Simulation summary

SrZnPdGe<sub>2</sub> (I-4m2), on the lattice of SrMgPdGe2 by hybrid DFT (HSE06) -> DOS near E<sub>F</sub> (about ±0.2 eV) 0.293 states/eV per atom
CsRbAuF<sub>6</sub> (Cm), +3% biaxial strain in the (010) plane by DFT (PBEsol) -> cell volume per atom 18.9 Å^3/atom
La4Te2Se2HF3 (Cm) by DFT (PBEsol) -> bulk modulus K 79 GPa
Ti<sub>3</sub>Ir (Fm-3m) by DFT (LDA) -> cell volume per atom 14.6 Å^3/atom [experimental value: Ti3Ir (Pm-3n): volume = 15.71 Å³/atom (diffraction)]
Au<sub>3</sub>Sn<sub>2</sub>Pb (R32) by PET-OMat-S (machine-learned potential) (remark: without LO-TO splitting) -> highest optical phonon frequency at Γ 147 cm⁻¹
NiAu4Cu (P4/mmm) by SevenNet-l3i5 (machine-learned potential) -> cell volume per atom 16.0 Å^3/atom
VCu (Pm-3m) by PBEsol+DMFT -> largest paramagnetic-state d-shell local moment at long times 1.215 Bohr magnetons, maximum equal-time d-shell moment 2.330 Bohr magnetons, quasi-particle mass in units of the bare band mass 2.171
zinc-blende ZnSe by DFT (LDA) -> cell volume per atom 21.7 Å^3/atom [experimental value: volume = 22.55 Å³/atom (diffraction)]
cotunnite (PbCl<sub>2</sub>) (Pnma), at 8 GPa by hybrid DFT (HSE06) -> calculated direct gap E<sub>g</sub>,dir 4.878 eV [experimental value: PbCl2 (orthorhombic, Pnma) at ambient pressure: band gap = 4.86 eV (5 K, from n=1 and n=2 excitons, assumed hydrogenic, exciton series)]
Nb<sub>6</sub>PdPt (Pm-3) by SCAN (remark: doubtful: it includes the strain energy of another functional's geometry) -> excess enthalpy over a mechanical mixture of Pm-3n Nb<sub>3</sub>Pt and Pm-3n Nb<sub>3</sub>Pd -1.550 meV/atom
Mg<sub>2</sub>InNbO<sub>6</sub> (R3) by DFT (LDA) -> calculated VBM–CBM gap 3.38 eV
Zr<sub>3</sub>O (R-3c), on the lattice of Zr3N by DFT (r2SCAN) -> DOS near E<sub>F</sub> (about ±0.2 eV) 0.376 states/eV per atom
famatinite Cu<sub>3</sub>SbS<sub>4</sub>, +2.4% biaxial strain in the (100) plane by hybrid DFT (HSE06) (remark: doubtful) -> calculated direct gap E<sub>g</sub>,dir 0.720 eV [experimental value: unstrained Cu3SbS4 (famatinite, I-42m): band gap = 0.74 eV (298 K)]
Au<sub>2</sub>InZn<sub>3</sub> (P-4m2), on the lattice of Au2InAl3 by DFT (PBEsol) -> resistivity ρ at 300 K 11.2 μΩ·cm
TaNi2Si2 (I4/mmm) by HSE12s -> lowest Γ-point phonon frequency excluding acoustic modes (imaginary reported as negative) 137.1 cm⁻¹
Rb<sub>3</sub>Cr<sub>3</sub>TeS<sub>5</sub> (Cm) by DFT (r2SCAN) -> frequency of the highest optical mode at Γ in the computed cell 322.4 cm⁻¹, maximum site-projected spin moment 3.018 Bohr magnetons, excess enthalpy over a mechanical mixture of R3m RbCrS<sub>2</sub> and R3m RbCrTe<sub>2</sub> 39.07 meV/atom
CaLaCu2As2 (P-3m1) by DFT (PBEsol) -> lowest Γ-point phonon frequency excluding acoustic modes (imaginary reported as negative) 91.05 cm⁻¹
full-Heusler MnCo<sub>2</sub>Si, +1% biaxial strain in the (001) plane by PET-OMat-S (machine-learned potential) -> lowest Γ-point phonon frequency excluding acoustic modes (imaginary reported as negative) 233.8 cm⁻¹
orthorhombic LaInO<sub>3</sub> by hybrid DFT (HSE06) -> calculated VBM–CBM gap 4.34 eV
BiNbO<sub>4</sub> (C2/c), +2% biaxial strain in the (001) plane by hybrid DFT (HSE06) -> calculated VBM–CBM gap 3.96 eV [experimental value: unstrained BiNbO4 (Pnna): band gap = 3.08 eV (powder, diffuse reflectance)]
LaCu<sub>5</sub>F<sub>8</sub> (I-4m2) by r2SCAN+rVV10+SOC (remark: doubtful: it includes the strain energy of another functional's geometry) -> enthalpy of formation -2.00 eV per atom
KNa2BP2 (I4/mmm) by DFT (PBEsol) (remark: doubtful: the cell is unstable against strain in DFT) -> elastic tensor component C<sub>11</sub> 40.02 GPa, elastic tensor component C<sub>12</sub> 7.91 GPa, elastic tensor component C<sub>13</sub> 20.83 GPa, elastic tensor component C<sub>33</sub> 57.44 GPa, elastic tensor component C<sub>44</sub> -8.94 GPa
Ga5Al2SbAs6 (R3m), +1% uniaxial strain along [11-20] by GFN1-xTB (tight binding) -> elastic strain energy 0.452 meV/atom, σ<sub>uniaxial</sub> (tensile > 0) 0.651 GPa
Na3LuI6 (R3) by hybrid DFT (HSE06) -> cell volume per atom 39.1 Å^3/atom